First-principles data

r²SCAN predicts that Ba2PdH4 (space group P21/m) has a net spin moment of 0.0 Bohr magnetons per atom. GGA-PBE predicts that Mg5Be2B12 (space group No. 191) has a B_0 of 143 GPa. r2SCAN+rVV10 gives Ba3MnO4 (space group Pmn21) a formation energy of -2.5 eV/atom. r²SCAN gives UFeAl (space group P-62m) a largest site-resolved magnetic moment of 2.13 μ_B, a J_s of 0.15 T and a magnitude of the spin polarisation of the Fermi-level density of states of 42 %. LAK gives orthorhombic distrontium silicide (space group No. 62) an atomic volume of 34 Å^3/atom. Measurements on it find a volume of 33.35 Å³/atom (diffraction). r²SCAN predicts that Ba2Zn3As2O2 (space group No. 139) has a formation energy of -1.5 eV/atom. r²SCAN predicts that SrHfV2O8 (space group No. 12) has a net spin moment of 0.0 Bohr magnetons per atom. r²SCAN gives PdAuPb (space group Pnma) a formation energy of -0.1 eV/atom. r²SCAN predicts that PbFe2(AsO4)2(OH)2 (space group C2/m) has a formation energy of -1.4 eV/atom. r²SCAN predicts that CuNi3O6 (space group No. 146) has a formation energy of -1.0 eV/atom. r2SCAN+U gives Mg2Ni5O8 (space group No. 71) (remark: the magnetic order is undecided) a largest site-resolved magnetic moment of 1.63 μ_B, a J_s of 0.17 T, a magnitude of the spin polarisation of the Fermi-level density of states of 55 % and a FM stabilisation energy against the most favourable competing order of -2.3 meV per magnetic atom. HSE predicts that Ca2Be2ZrN4 (space group No. 166) has a calculated band gap of 1.9 eV.